Calculated properties

SrAuBi (P6<sub>3</sub>/mmc), biaxially strained by +1% in the (10-10) plane
functional: GGA-PBE
c: 8.987 Å
ρ<sub>calc</sub>: 8.752 g cm⁻³
avg. NN distance r<sub>NN</sub>: 3.078 Å
shortest Bi nearest-neighbour distance: 2.827 Å
longest Bi–X distance (X = first-shell neighbor): 2.835 Å
lattice strain perpendicular to the (10-10) planes: -0.676 %
expt.: unstrained SrAuBi (P63/mmc): a = 4.792, c = 8.674 Å (295 K, X-ray diffraction)

Sn<sub>3</sub>PO<sub>4</sub>F<sub>3</sub> (R3), +1.6% uniaxial deformation along [1-100]
functional: GGA-PBE
c: 4.715 Å
ρ<sub>calc</sub>: 4.031 g cm⁻³
avg. NN distance r<sub>NN</sub>: 1.865 Å
shortest F nearest-neighbour distance: 2.118 Å
longest F–X distance (X = first-shell neighbor): 2.342 Å
mean transverse normal strain: -0.259 %
expt.: unstrained Sn3PO4F3 (R3): a = 11.854, c = 4.627 Å (single crystal, 295 K, single-crystal X-ray diffraction)

Nb<sub>4</sub>VN<sub>5</sub> (I4/mmm), biaxially strained by +2% in the (100) plane
functional: GGA-PBEsol
c: 22.22 Å
ρ<sub>calc</sub>: 7.872 g cm⁻³
avg. NN distance r<sub>NN</sub>: 2.139 Å
shortest Nb nearest-neighbour distance: 2.170 Å
longest Nb–X distance (X = first-shell neighbor): 2.330 Å
lattice strain perpendicular to the (100) planes: -1.806 %

TaNbC<sub>2</sub> (P-6m2), +3% uniaxial deformation along [11-20]
functional: GGA-PBE
c: 4.432 Å
ρ<sub>calc</sub>: 9.350 g cm⁻³
avg. NN distance r<sub>NN</sub>: 2.139 Å
shortest Nb nearest-neighbour distance: 2.140 Å
longest Nb–X distance (X = first-shell neighbor): 2.216 Å
mean transverse normal strain: -1.367 %

CuAl<sub>3</sub> (R-3m), biaxially strained by +0.5% in the (11-20) plane
functional: GGA-PBE
c: 26.28 Å
ρ<sub>calc</sub>: 3.942 g cm⁻³
avg. NN distance r<sub>NN</sub>: 2.664 Å
shortest Cu nearest-neighbour distance: 2.613 Å
longest Cu–X distance (X = first-shell neighbor): 2.840 Å

B<sub>2</sub>O<sub>3</sub> (boron oxide) (R-3c), biaxially strained by +3% in the (0001) plane
functional: r²SCAN+rVV10
remark: doubtful: two programs disagree under rev-vdW-DF2
c: 17.61 Å

buetschliite (K<sub>2</sub>CaC<sub>2</sub>O<sub>6</sub>), +1.5% uniaxial deformation along [1-100]
functional: GGA-PBEsol
c: 17.89 Å
ρ<sub>calc</sub>: 2.621 g cm⁻³
avg. NN distance r<sub>NN</sub>: 1.664 Å
shortest O nearest-neighbour distance: 1.297 Å
longest O–X distance (X = first-shell neighbor): 1.297 Å
mean transverse normal strain: -0.476 %
expt.: unstrained K2CaC2O6 (bütschliite, R-3m): a = 5.38, c = 18.12 Å, density = 2.61 g/cm³ (X-ray density)

Sc<sub>3</sub>Ga<sub>2</sub>N<sub>5</sub> (I4/mmm), biaxially strained by +2% in the (100) plane
functional: GGA-PBEsol
c: 21.90 Å
ρ<sub>calc</sub>: 5.252 g cm⁻³
avg. NN distance r<sub>NN</sub>: 2.123 Å
shortest Ga nearest-neighbour distance: 2.019 Å
longest Ga–X distance (X = first-shell neighbor): 2.231 Å
lattice strain perpendicular to the (100) planes: -0.974 %

SnGeN2 (R3m)
functional: GGA-PBE
remark: doubtful
c: 24.22 Å

Be3Ti (R-3m), +0.8% uniaxial strain along [11-20]
functional: GGA-PBEsol
c: 21.07 Å
ρ<sub>calc</sub>: 3.087 g cm⁻³
avg. NN distance r<sub>NN</sub>: 2.250 Å
shortest Be nearest-neighbour distance: 2.132 Å
longest Be–X distance (X = first-shell neighbor): 2.257 Å
mean transverse normal strain: -0.163 %
expt.: unstrained Be3Ti (NbBe3 type, R-3m): a = 4.49, c = 21.32 Å; unstrained Be3Ti (R-3m): density = 3.008 g/cm³ (X-ray density)